Crystal  Theory  Result  expt.
brown phase BaNd2CuO5  r2SCAN+rVV10  E_f -2.93 eV/atom  -
titanium aluminum carbide 312 MAX phase  AM05  unit cell dimension a 3.046 Å; c-axis lattice parameter 18.514 Å  a = 3.062, c = 18.544 Å (powder XRD)